First-principles data

According to r²SCAN, the (110) surface plane of orthorhombic sodium tellurate in Pbcn, No. 60 has an ionization energy of 6.0 eV.
According to r²SCAN+rVV10, MgHg2ZnGa6As6Se4 in Pm has a total magnetic moment per atom of 0.0 μB per atom.
According to r²SCAN+U, triclinic In$_{3}$Mn$_{3}$O$_{12}$SbTi in P1, No. 1 has a V/N of 12 A^3/atom.
At the r²SCAN level, the (111) surface plane of orthorhombic AlCu$_{3}$Si$_{2}$Tb$_{3}$ in Cmc2$_{1}$, No. 36 shows a surface formation energy of 1.5 J m-2.
According to r²SCAN, cubic BN$_{3}$Zr$_{4}$ in Pm$\bar{3}$m, No. 221 has a G of 160 GPa and a tensile modulus of 390 GPa.
At the r²SCAN level, tetragonal Mg$_{2}$O$_{4}$Zr in P4$_{1}$22, No. 91 shows a heat of formation of -3.2 eV per atom.
According to r²SCAN, L10 manganese aluminum has a maximum on-site magnetic moment of 3.17 μB, a μ$_{0M}$ of 0.00 T, a spin polarization ratio at the Fermi energy (absolute value) of 0.00 % and a FM stabilisation energy against the most favourable competing order of -47 meV per magnetic atom. In the lab, MnAl (L1_0, P4/mmm) shows a saturation magnetisation of 0.704 T (298 K). In the lab, MnAl (τ, P4/mmm) shows an ordered moment of 1.94 μB (for Mn).
According to r²SCAN, trigonal AsCu$_{11}$ in P$\bar{3}$m1, No. 164 has a ρ of 9.04 g/cm^3, an energy above the lowest-energy combination of other phases of 28 meV per atom, a cohesive energy of the solid of 3.78 eV per atom and a density of states at the Fermi energy of 0.33 per eV per atom.
At the r²SCAN level, kotulskite (palladium monotelluride) shows a V/N of 22 A^3/atom. When it is measured, the volume is 21.17 Å³/atom (diffraction).
According to r²SCAN+rVV10, the (110) surface plane of monoclinic Cl$_{2}$H$_{6}$Li$_{3}$O$_{6}$Sb in C2, No. 5 has a surface formation energy of 0.3 J m-2.
According to r²SCAN+rVV10, orthorhombic Rb$_{3}$TaTe$_{4}$ in Pnma, No. 62 has a heat of formation of -1.0 eV per atom.
According to r²SCAN+rVV10, monoclinic Bi$_{6}$Na$_{5}$Te$_{12}$ in P2/m, No. 10 has an incompressibility of 30 GPa.
According to r²SCAN, monoclinic Cu$_{2}$Ni$_{2}$O$_{16}$VW$_{3}$ in P2, No. 3 (remark: the magnetic order is undecided) has a total magnetic moment per atom of 0.0 μB per atom.
According to r²SCAN, triclinic Ga$_{7}$O$_{28}$RhTi$_{8}$ in P1, No. 1 has an incompressibility of 86 GPa.
At the r²SCAN+U level, orthorhombic Cr$_{3}$O$_{12}$Tl$_{2}$ in Pbcn, No. 60 shows a ρ of 5.06 g/cm^3 and an energy above the lowest-energy combination of other phases of 12 meV per atom.
At the r²SCAN level, monoclinic lutetium carbodiimide in C2/m, No. 12 shows a total magnetic moment per atom of 0.0 μB per atom.